We ran r²SCAN on a neutral Sb vacancy in zinc-blende InSb (F-43m) (32-atom cell, Sb-rich) (remark: doubtful) and found that its formation energy is 2.81 eV.
We ran AM05 on ordered Cd0.5Hg0.5Te (P3m1) and found that its volume is 35.1 Å³/atom.
When a Ga_Pb center in α-PbO (1 in 16) is calculated with HSE06@PBE, the calculated widest gap near the Fermi level is 1.175 eV, the calculated gap between filled and empty levels is 0.954 eV, the net spin moment of the cell is 1 μB and the largest spin moment on one atom is 0.179 μB. Experimentally, undoped PbO (α-PbO litharge, tetragonal, P4/nmm) has a band gap of 1.92 eV.
We ran HSEsol on the (111) surface plane of diamond cubic Si (Fd-3m) (15.8 Å film, hydrogen-capped) and found that its calculated band gap is 1.48 eV. When bulk Si (crystalline, Fd-3m) is measured, the band gap is 1.1 eV.
We ran PBEsol on rutile GeO2 and found that its volume is 9.4 Å³/atom. As measured, it has a volume of 9.26 Å³/atom (diffraction).
We ran r2SCAN+D3(BJ) on the (0001) surface of MgCuO3 (R-3) (4.6 Å film) and found that its largest spin moment on one atom is 0.533 μB.
We ran PBEsol on the (110) surface plane of rock-salt SrTe (7.0 Å film) and found that its ionization potential is 3.80 eV.
When fluorite-type PbF2 is calculated with PBE, the lattice constant a is 5.993 Å. In the lab, it shows a = 6.002 Å (diffraction).
We ran PBEsol on the (111) surface of Rh (Fm-3m) (10.9 Å film) and found that its density of states within about 0.2 eV of the Fermi level is 1.549 states/eV per atom.
We ran optB88-vdW on an atomically thin sheet of SnO (Pnma) (1 layer) and found that its ionization potential is 5.57 eV. Experimentally, SnO (P4/nmm) has an ionisation energy of 4.65 eV (film, p-type, measured in air, photoelectron spectroscopy in air).
When the (001) surface plane of rock-salt CdO (7.1 Å film) is calculated with HSE06, the calculated band gap is 1.05 eV. As measured, CdO (Fm-3m) has an optical gap of 2.29 eV (polycrystal, direct, Burstein-shifted, electron concentration 0.9 to 1.6e20 cm-3, photocurrent quantum yield spectra).
When the (10-10) surface of wurtzite AlN (P63mc) (16.1 Å film) is calculated with LDA, the electron affinity is 3.11 eV. As measured, AlN (P63mc) has an electron affinity of 1.9 eV.
When Si2GeO6 (C222) is calculated with r²SCAN (remark: doubtful), the hole mass (harmonic mean over directions) is 2.981 m_e.
We ran PBEsol on zinc-blende ZnS and found that its volume is 19.2 Å³/atom. In the lab, it shows a volume of 19.84 Å³/atom (diffraction).
We ran HSE06@PBE on the (001) surface plane of scheelite-type BaWO4 (12.9 Å film) and found that its calculated smallest direct gap is 6.273 eV.
When Th3Co3Sn2Pb (Amm2) is calculated with PBEsol, the formation energy is -0.49 eV/atom.
When BaSrHf2O6 (Cmmm) is calculated with HSE06@PBE, the calculated band gap is 5.41 eV.
We ran HSE06@PBE on the (001) surface of MgO (Fm-3m) (10.4 Å film) and found that its ionization potential is 6.48 eV. In the lab, MgO (Fm-3m) shows an ionisation energy of 9.1 eV (UPS).
We ran optB88-vdW on an atomically thin sheet of NiSBr (Pmmn) (1 layer) and found that its cleavage energy is 0.43 J/m2.
When Si3Ge (Imm2) is calculated with rSCAN, the calculated widest gap near the Fermi level is 0.479 eV and the calculated gap between filled and empty levels is 0.479 eV.
When Ta3S4 (C2/m) is calculated with r²SCAN (remark: doubtful: it includes the strain energy of another functional's geometry), the formation energy is -1.10 eV/atom.
When the (010) surface plane of PtPdGe2 (Pmc21) (12.3 Å film) is calculated with BLYP, the density of states within about 0.2 eV of the Fermi level is 0.464 states/eV per atom.
When the (11-20) surface plane of Cd3SSeTe (P3m1) (6.5 Å film) is calculated with PET-OMat-S+D3(BJ) (machine-learned potential), the surface energy is 0.43 J/m2.
When a Li_i⁰ center in AgP2 (P21/c) (24-atom cell, from the pure elements) is calculated with PBE (remark: doubtful: it includes the strain energy of another functional's geometry), the formation energy is 0.71 eV.